At the WC level, CuSeS [Pca21] (+2% biaxial strain in the (001) plane) shows a volume of 17.5 Å³ per atom.
At the DFT-PBE level, As17 La6 Ni6 [I-43m] shows a volume of 20.9 Å³ per atom.
At the SevenNet-l3i5 (machine-learned potential) level, Al3 N1 V1 [Pm-3m] shows a volume of 12.9 Å³ per atom.
According to PET-OMat-S (machine-learned potential), Au2 Cd1 Co1 Zn4 [R-3m] has a volume of 15.7 Å³ per atom.
At the DFT (LDA) level, ordered Zr<sub>0.5</sub>Ti<sub>0.5</sub>O<sub>2</sub> [Cm] (+1.6% uniaxial strain along [010]) shows a volume of 13.1 Å³ per atom.
At the SevenNet-l3i5 (machine-learned potential) level, wurtzite zinc telluride shows a volume of 29.7 Å³ per atom. Experiment gives it a volume of 27.59 Å³/atom (diffraction).
According to AM05, ordered Hf<sub>0.25</sub>Zr<sub>0.75</sub>S<sub>2</sub> [P1] has a volume of 19.7 Å³ per atom.
At the DFT (LDA) level, Au2 In1 N1 [P4/mmm] shows a volume of 21.6 Å³ per atom.
At the DFT-r2SCAN level, Co (cobalt) [Fm-3m] shows a volume of 10.8 Å³ per atom. Experiment gives it a volume of 11.13 Å³/atom (291 K, diffraction).
According to EAM (force field), ordered W<sub>0.25</sub>Mo<sub>0.75</sub> [Pmma] (+2.4% uniaxial strain along [001]) has a volume of 15.9 Å³ per atom.
According to WC, ordered Mo<sub>0.5</sub>W<sub>0.5</sub>O<sub>3</sub> [P4mm] (-1.2% biaxial strain in the (110) plane) has a volume of 13.6 Å³ per atom.
At the GFN1-xTB (tight binding) level, Mo3 Se8 Ta1 [Imm2] (-0.5% biaxial strain in the (010) plane) shows a volume of 19.3 Å³ per atom.
According to SevenNet-0 (machine-learned potential), Ga1 In2 P3 [I-4m2] (-2% biaxial strain in the (001) plane) has a volume of 23.9 Å³ per atom.
At the SevenNet-l3i5 (machine-learned potential) level, Cd1 Te3 Zn2 [P3m1] (at 2 GPa) shows a volume of 30.4 Å³ per atom.
At the DFT-PBEsol level, beta-silicon nitride (at 5 GPa) shows a volume of 10.3 Å³ per atom. Measurements on Si3N4 (P63/m) at ambient pressure find a volume of 10.39 Å³/atom (200 K, diffraction).
According to PET-OMat-S (machine-learned potential), C15 ZrMo<sub>2</sub> [Fd-3m] (+0.8% biaxial strain in the (001) plane) has a volume of 18.5 Å³ per atom. Measurements on unstrained ZrMo2 (Fd-3m) find a volume of 18.15 Å³/atom (diffraction).
At the PBE+U level, Cr1 O7 Si2 Tm1 [Cmme] shows a volume of 10.6 Å³ per atom.
According to rigid-ion Morse (force field), Ba2 O9 Sn3 Sr1 [P-3m1] has a volume of 13.9 Å³ per atom.
According to DFT-PBEsol, C1 N3 Nb2 Ti2 [Pmmm] (+2% biaxial strain in the (100) plane) has a volume of 10.4 Å³ per atom.
According to DFT-PBE, ordered Sn<sub>0.5</sub>Si<sub>0.5</sub>C [P-4m2] has a volume of 13.3 Å³ per atom.
At the MACE-MPA-0 (machine-learned potential) level, Hf1 O6 Sn1 Sr2 [C2/m] (+1% biaxial strain in the (001) plane) shows a volume of 13.9 Å³ per atom.
At the SevenNet-l3i5 (machine-learned potential) level, Hf1 O8 Pb1 Si2 [Pmmm] shows a volume of 11.0 Å³ per atom.
At the MACE-MPA-0 (machine-learned potential) level, CuCdSn2O6 [R3] shows a volume of 12.6 Å³ per atom.
At the PET-OMAD-S (machine-learned potential) level, Ga1 In1 O6 Zn3 [R3m] (at 12 GPa) shows a volume of 11.0 Å³ per atom.